Computed values

In3GaSe4 (Cm), ultrathin sheet, thickness of 2 layers; PBE+D3(BJ) (remark: doubtful); electron affinity χ 4.4 eV
galena (PbS) (Fm-3m), (001)-oriented surface, 5.9 Å thick film; DFT (LDA); electron affinity χ 3.0 eV [experimental value: PbS (Fm-3m): electron affinity 4.6 eV (300 K)]
YTeF (P4/nmm), (100)-oriented surface, 10.1 Å thick film; PBE0@PBE; electron affinity χ 2.7 eV
Cs2PtC2 (P-3m1), (11-20) surface, 5.8 Å film; PBE0@PBE; electron affinity χ 0.4 eV
Sn2GeSeTe2 (P3m1), (11-20)-oriented surface, 4.3 Å thick film; DFT-r2SCAN; electron affinity χ 3.8 eV
MgCdZnTe3 (P3m1), (11-20)-oriented surface, 6.8 Å thick film; WC; electron affinity χ 3.5 eV
ferroelectric LiNbO3 (R3c), (11-20) surface, 10.4 Å film; DFT-PBE; electron affinity χ 3.5 eV [experimental value: LiNbO3 (R3c): electron affinity 1.5 eV]
GeBiSbTe4 (R3m), ultrathin sheet, 1-layer; DFT (LDA) (remark: doubtful); electron affinity χ 5.0 eV
PbSn3O4 (P4mm), sheet, 1 layer; HSE06@PBE (remark: doubtful); electron affinity χ 1.8 eV
hexagonal Na3Bi (P63/mmc), (0001) surface, 19.3 Å film; LAK; electron affinity χ 2.7 eV
HfSiO4 (Cmmm), (010)-oriented surface, 13.0 Å thick film; revPBE; electron affinity χ 5.5 eV
Sb4SeTe5 (P2/m), ultrathin sheet, thickness of 2 layers; PBE+D3(BJ); electron affinity χ 4.3 eV
zinc-blende GaSb (F-43m), (110) surface, 13.2 Å film; DFT-PBE; electron affinity χ 4.1 eV [experimental value: electron affinity 4.06 eV (single crystal, (110) face, photoelectric threshold minus gap)]
β-Si3N4 (P63/m), (0001)-oriented surface, 4.4 Å thick film; HSE06@PBE; electron affinity χ 4.1 eV [experimental value: Si3N4 (amorphous): electron affinity 2 eV]
HfZrO4 (Cmmm), (010)-oriented surface, 13.8 Å thick film; DFT-PBE; electron affinity χ 3.8 eV
ZrSiO4, (110) film, about 9 Å thick, with S for the outermost O; DFT-r2SCAN; electron affinity χ 4.3 eV
Sb2SeTe2, neutral Te-on-Se antisite in a sheet, 35-atom cell; DFT-HSE06 (remark: doubtful); electron affinity χ 4.4 eV
6H-ZnS (P63mc), (10-10) surface, 7.6 Å film; HSE06@PBE; electron affinity χ 3.7 eV [experimental value: ZnS (phase not stated): electron affinity 3.9 eV (300 K)]
InAlGa2P4 (Cm), (010)-oriented surface, 9.9 Å thick film; DFT-PBE; electron affinity χ 3.9 eV
TiSiO4 (Cmmm), (010)-oriented surface, 9.5 Å thick film; DFT-PBE; electron affinity χ 6.8 eV
2H-MoTe2 (P63/mmc), ultrathin sheet, thickness of 4 layers; DFT-HSE06; electron affinity χ 3.9 eV [experimental value: MoTe2 (P63/mmc): electron affinity 4.14 eV (film, 5.6 nm, UPS valence edge combined with the Tauc gap)]
carobbiite (KF), (001)-oriented surface, 15.9 Å thick film; SCAN; electron affinity χ 0.3 eV
HfO2 (P42/nmc), (100) surface, 9.0 Å film; revPBE; electron affinity χ 1.6 eV [experimental value: HfO2 (phase not stated): electron affinity 2.5 eV]
diamond-cubic Ge (Fd-3m), (111) surface, 13.1 Å film, hydrogen-capped; DFT-PBEsol; electron affinity χ 4.1 eV
cubic SbNa3, (110)-oriented surface, 10.7 Å thick film; AM05; electron affinity χ 2.4 eV [experimental value: SbNa3 (hexagonal, P63/mmc): electron affinity 2.5 eV (n-type)]
Ge2N2O (Cmc21), (010)-oriented surface, 8.8 Å thick film; DFT-PBEsol; electron affinity χ 4.9 eV
TiSnS4 (C2/m), ultrathin sheet, 1-layer; DFT-r2SCAN; electron affinity χ 6.4 eV
MgSn2O3 (Cmme), ultrathin sheet, thickness of 2 layers; r2SCAN+D3(BJ); electron affinity χ 3.6 eV
Ge3SSeTe (P3m1), (11-20)-oriented surface, 4.0 Å thick film; DFT (LDA); electron affinity χ 4.2 eV
matlockite-type BaFI, (100)-oriented surface, 4.6 Å thick film; HSE06@PBE; electron affinity χ 2.0 eV
LiBeAs (P4/nmm), (100)-oriented surface, 7.5 Å thick film; DFT-PBEsol; electron affinity χ 2.8 eV
Ga2Al3P3As2 (Imm2), (100)-oriented surface, 5.9 Å thick film; DFT-PBE; electron affinity χ 5.0 eV